DFT results

PtMnO4 (Cmmm)
functional: DFT-r2SCAN
N(E) within ~0.2 eV of EF: 0.198 states/eV per atom
near-EF spin polarization: 30.63 %
largest local spin magnetic moment μ_spin: 2.939 Bohr magnetons

B2 RuAl
functional: DFT (LDA)
N(E) within ~0.2 eV of EF: 0.749 states/eV per atom
Fermi-surface average of vF: 5.836 10⁵ m/s
GH: 120.9 GPa
E_Hill: 309.0 GPa
second-order elastic constant C11: 359.0 GPa
second-order elastic constant C12: 168.3 GPa
observed: shear modulus = 106 GPa (polycrystal, experimental column of Table 8), Young's modulus = 267 GPa

RbLaBi (#139), using the KLaBi cell parameters
functional: DFT-PBE
N(E) within ~0.2 eV of EF: 0.621 states/eV per atom

MnFe (#221)
functional: DFT-PBEsol
N(E) within ~0.2 eV of EF: 1.073 states/eV per atom
Fermi-surface average of vF: 3.189 10⁵ m/s
near-EF spin polarization: 54.29 %
largest local spin magnetic moment μ_spin: 1.603 Bohr magnetons

AlVC₂ (#156), -2% equibiaxial strain in (0001)
functional: DFT (LDA)
N(E) within ~0.2 eV of EF: 0.253 states/eV per atom

YH₃ (#225), -2.4% equibiaxial strain in (001)
functional: DFT-PBEsol
N(E) within ~0.2 eV of EF: 0.073 states/eV per atom
energy difference ΔE with respect to the unstrained lattice: 0.731 meV/atom
mean in-plane normal stress in the tension-positive convention: -0.962 GPa

Ti6BSi2 (P-62m), +3% biaxial strain in the (0001) plane, other dimensions held
functional: DFT-r2SCAN
N(E) within ~0.2 eV of EF: 0.581 states/eV per atom

TiMoRu₃Ir₃ (#99)
functional: rSCAN
N(E) within ~0.2 eV of EF: 0.793 states/eV per atom